{"compound": "tetragonal Ga4Pt3RhCa2", "space_group": "P-4m2", "system": "neutral V_{Pt} (4-fold site), 30-atom cell, chemical potentials of the pure elements", "method": "r²SCAN", "formation energy [eV]": 2.21}
{"compound": "TaRu3B", "space_group": "Pm-3m", "system": "neutral Ru-on-B antisite, 40-atom cell", "method": "r2SCAN+SOC", "density of states within about 0.4 eV of the Fermi energy [states/eV per atom]": 0.453}
{"compound": "L12 Fe3Ga", "space_group": "Pm-3m", "system": "(311) surface, 6.5 Å film", "method": "PET-OMat-S (machine-learned potential)", "E_surf [J/m^2]": 2.15}
{"compound": "SrMg2Au", "space_group": "Cmcm", "system": "(110) surface, 12.3 Å film", "method": "MACE-MPA-0 (machine-learned potential)", "E_surf [J/m^2]": 0.64}
{"compound": "CrNbCN", "space_group": "R3m", "system": "Sn substituting for Nb, 1 in 7", "method": "r2SCAN+rVV10", "energy of substitution [eV]": 4.90}
{"compound": "rhombohedral CdSe", "space_group": "R3m", "system": "neutral Li_{i}, Se-rich limit, 24-atom supercell", "method": "r2SCAN-L", "remark": "doubtful: it includes the strain energy of another functional's geometry", "formation energy [eV]": 0.00}
{"compound": "LaRhSiN", "space_group": "P4/nmm", "method": "GGA-PBEsol", "density of states within about 0.2 eV of the Fermi energy [states/eV per atom]": 0.383, "VRH shear modulus G [GPa]": 75.98, "VRH-averaged elastic modulus E [GPa]": 196.9, "elastic tensor component C11 [GPa]": 222.5, "elastic tensor component C12 [GPa]": 117.1, "elastic tensor component C13 [GPa]": 116.7}
{"compound": "monoclinic AgLa2As2O", "space_group": "C2/m", "method": "r²SCAN", "formation energy [eV/atom]": -1.89}
{"compound": "monoclinic NiRu4Si5", "space_group": "C2/m", "method": "GGA-PBEsol", "lowest Γ-point phonon frequency excluding acoustic modes (imaginary reported as negative) [cm^-1]": 86.27}
{"compound": "TaWMo3", "space_group": "I4mm", "system": "Zr substituting for W, 1 in 5", "method": "PET-OMAD-S (machine-learned potential)", "energy of substitution [eV]": -0.06}
{"compound": "monoclinic Bi2LuYO8", "space_group": "C2", "method": "r²SCAN", "formation energy [eV/atom]": -2.19}
{"compound": "tetragonal SnMg4Sr2Ge3", "space_group": "P-4m2", "method": "r2SCAN+SOC", "density of states within about 0.4 eV of the Fermi energy [states/eV per atom]": 0.206}
{"compound": "tetragonal AlAu (001)", "space_group": "P4/nmm", "system": "21.0 Å thin film", "method": "GGA-PBEsol", "work function Φ [eV]": 4.25}
{"compound": "hexagonal Al3RhIr2Zr3 (10-10)", "space_group": "P-62m", "system": "12.2 Å thin film", "method": "r2SCAN+SOC", "remark": "doubtful: it includes the strain energy of another functional's geometry", "E_surf [J/m^2]": 2.23}
{"compound": "Rh4Ni5", "space_group": "I4/mmm", "system": "(100) surface, 7.7 Å film", "method": "SevenNet-0 (machine-learned potential)", "E_surf [J/m^2]": 2.34}
{"compound": "Hf2Zr3Se10", "space_group": "C2/m", "system": "sheet, 2 layers", "method": "LDA", "calculated energy band gap [eV]": 0.34}
{"compound": "Y4PtSe2S", "space_group": "P2/m", "system": "Lu substituting for Y (next to 1 Pt, 2 S and 3 Se), 1 in 16", "method": "GGA-PBEsol", "density of states within about 0.4 eV of the Fermi energy [states/eV per atom]": 0.531}
{"compound": "tetragonal SrTe2 (100)", "space_group": "I4/mcm", "system": "6.9 Å thin film", "method": "WC", "electron affinity (EA) [eV]": 3.91}
{"compound": "orthorhombic Ga2NiY", "space_group": "Cmcm", "method": "vdW-DF3-opt2", "atomic volume [Å3/atom]": 16.9, "lab value": "volume = 17.18 Å³/atom (diffraction)"}
{"compound": "ZrCu2Ga", "space_group": "Fm-3m", "system": "(110) surface, 4.3 Å film", "method": "HSE06", "density of states within about 0.2 eV of the Fermi energy [states/eV per atom]": 0.585}
{"compound": "orthorhombic PtRb2As2", "space_group": "Cmcm", "method": "r²SCAN", "atomic volume [Å3/atom]": 31.0}
{"compound": "orthorhombic TlK2PO4 (100)", "space_group": "Imm2", "system": "5.7 Å thin film", "method": "r²SCAN", "E_surf [J/m^2]": 0.36}
{"compound": "Ba2Cu2SSe2", "space_group": "C2/m", "system": "Mg substituting for Cu, 1 in 8", "method": "r²SCAN", "energy of substitution [eV]": -0.59}
{"compound": "orthorhombic In2Te (010)", "space_group": "Cmcm", "system": "12.9 Å thin film", "method": "r2SCAN+SOC", "density of states within about 0.2 eV of the Fermi energy [states/eV per atom]": 0.337}